Simulation summary

LaPtSi₂ (lanthanum platinum silicide) [Cmcm] by r2SCAN meta-GGA -> volumetric mass density 8.22 g/cm^3, energy above the lowest-energy combination of other phases -23 meV per atom, DOS at EF 0.33 per eV per atom
rock salt yttrium mononitride by r2SCAN, averaged at 300 K, over all directions -> direction-averaged hole mass 0.51 m_e
luzonite Ga₃AlAs₄ [P4̄3m] by HSE06 hybrid DFT -> calculated smallest direct gap 1.61 eV, calculated energy gap including spin-orbit interaction 1.50 eV, volumetric mass density 4.85 g/cm^3, energy above the lowest-energy combination of other phases 3 meV per atom [measured: Ga0.75Al0.25As (alloy, F-43m): band gap = 1.81 eV (film, 300 K, direct, reflectivity)]
CuBC₄N₄ (copper(I) tetracyanoborate) [P4̄3m] by GLLB-SC -> calculated difference between the direct and fundamental band gaps (GLLB-SC) 0.11 eV
WSi (tungsten silicide) [P4/nmm] by Eliashberg theory (on r2SCAN's linear response, with PBEsol's spin-orbit correction) -> γ (r2SCAN, with SOC correction if any) 0.88 mJ/(mol K²), Tc (anisotropic Eliashberg, r2SCAN, any SOC correction included) 0.0 K, λep 0.15, isotropic Eliashberg Tc (r2SCAN, SOC-corrected where applicable) 0.0 K, product λ⟨ω²⟩ of EPC constant and mean square phonon frequency in r2SCAN, with any SOC correction 117 meV², logarithmic moment ω_log of the Eliashberg spectral function at the r2SCAN level, after any spin-orbit correction 22.8 meV
Ba₃Ir₂O₉ (barium iridium oxide) [R3̄c] by r2SCAN meta-GGA -> volumetric mass density 7.64 g/cm^3, energy above the lowest-energy combination of other phases -28 meV per atom, cohesive energy 5.17 eV atom⁻¹
CdAl₄As₄Se [R3m] by r2SCAN+rVV10 -> volume 24 Å^3/atom
CsPbLaF₆ (cesium lead lanthanum fluoride) [I4mm] by PBE0 -> ΔEf -3.4 eV atom⁻¹
NaRh₆As₄ (sodium rhodium arsenide) [P6̄m2], (101̄1) surface plane by r2SCAN meta-GGA -> surface energy γ 1.3 J/m²
AgCuCdSiSe₄ [I4̄] by HSE06 hybrid DFT -> calculated bandgap 1.4 eV
Pt5Au4 [I4/mmm] by r2SCAN meta-GGA -> shear modulus 44 GPa, modulus of elasticity 124 GPa
Ag₂ZnSiS₄ [Pc] by r2SCAN, of the electrons alone, at long wavelengths -> birefringence Δn 0.071, refractive index 2.419
cubic FeV₂O₄ by r2SCAN+U -> volume 11 Å^3/atom [measured: volume = 10.79 Å³/atom (diffraction)]
3C-silicon carbide [F4̄3m] by a calculation of effective masses (r2SCAN on HSE06's structure, without spin-orbit coupling) -> separation ΔE between the top valence band and the next lower band at the hole band edge 0.00 eV
Cd₂Sb₂AsI [C2/c] by r2SCAN+rVV10 -> volumetric mass density 6.06 g/cm^3, energy above the lowest-energy combination of other phases 10 meV per atom, cohesive energy 2.35 eV atom⁻¹
CaCu5 [P6/mmm] by DFT (PBEsol) -> electrical resistivity at 300 K 5 uOhm cm
Pd₃Te₈ (palladium telluride) [R3̄] by r2SCAN meta-GGA -> magnetization M 0.0 μB/atom
Ni₃Rh₅ intermetallic [Cmmm] by r2SCAN meta-GGA -> magnetization M 0.7 μB/atom
FeIn₂S₄ (iron thioindate) [P3̄m1] by Boltzmann equation in r2SCAN+rVV10 (remark: without scattering by spins) -> lattice thermal conductivity anisotropy κ_max/κ_min at 300 K (dispersion-corrected r2SCAN) 6.35, smallest principal value of the lattice thermal conductivity tensor at 300 K from the Boltzmann transport equation with r²SCAN 0.85 W/m-K, orientation-averaged phonon thermal conductivity at 300 K from r²SCAN Boltzmann transport calculations 3.86 W/m-K [measured: FeIn2S4 (Fd-3m): thermal conductivity = 3.6 W/(m K) (polycrystal, 98% dense, 300 K, PPMS thermal transport option and laser flash)]
Sc₄Mg₅ intermetallic [I4/mmm] by r2SCAN meta-GGA -> maximum on-site magnetic moment 0.37 μ_B, saturation magnetization 0.00 T, unsigned degree of spin polarisation at EF 0.00 %, E(lowest non-FM order) − E(FM) -14 meV per magnetic atom
BaYInO₄ (barium yttrium indium oxide) [Pca2₁] by r2SCAN with the gap of HSE06, with independent particles -> max. principal RI (λ = 450 nm) 2.04
Nb5Si2As [I4/mcm] by r2SCAN meta-GGA -> 300 K resistivity of 8-nm-wide square nanowires from r2SCAN, corrected for spin-orbit interaction where applicable 33.9 uOhm cm, r2SCAN Drude scattering time τ of electrons at 300 K, including any SOC correction 8.7 fs, phonon contribution to the electrical resistivity at 77 K (Ziman formula) 3.35 uOhm cm, r²SCAN intraband plasma frequency with spin-orbit coupling correction, if any 4.59 eV, r2SCAN phonon-limited temperature coefficient of resistivity α at 300 K with any correction for spin-orbit coupling 0.378 % per K, resistivity along the most resistive direction divided by that along the least resistive (r²SCAN, any spin-orbit correction included) 1.21
BaIn₄Se₇ (barium indium selenide) [Pmn2₁], (0 1 1) surface plane by r2SCAN+rVV10 (remark: perhaps lowered by a distortion) -> surface energy γ 0.6 J/m²
NbMoC [Fdd2], (110) surface by r2SCAN meta-GGA -> electron work function 3.6 eV
BaCu₂GeS₄ [P3₁21] by r2SCAN meta-GGA -> calculated smallest direct gap 1.46 eV [measured: band gap = 2.49 eV (UV-vis diffuse reflectance)]
Ag₂InAlO₄ (silver indium aluminum oxide) [P3̄m1] by a thermal average over PBEsol's bands (fitted to HSE06's) -> hole conductivity effective mass (HSE06 bands) 1.816 m_e
SrSnSiO₅ [C2/c] by r2SCAN meta-GGA -> ΔEf -2.7 eV atom⁻¹
Mn₃Pt₅ intermetallic [Cmmm] by r2SCAN meta-GGA -> volume 15 Å^3/atom
ZnTeO₄ [P2/c] by G0W0 with spin-orbit coupling -> calculated bandgap 3.2 eV
BaRhBi₂ intermetallic [Cmcm] by r2SCAN meta-GGA -> volumetric mass density 9.06 g/cm^3, energy above the lowest-energy combination of other phases -26 meV per atom, cohesive energy 3.66 eV atom⁻¹, DOS at EF 0.46 per eV per atom
K₂NaInAs₂ (potassium sodium indium arsenide) [Ibam] by r2SCAN meta-GGA -> max. principal κL (300 K, BTE, r2SCAN) 1.81 W/m-K, r2SCAN gain in phonon thermal conductivity at 300 K with all elements monoisotopic 0.17 %
Ba₃La₄O₉ (barium lanthanum oxide) [R3] by r2SCAN meta-GGA -> static k value 29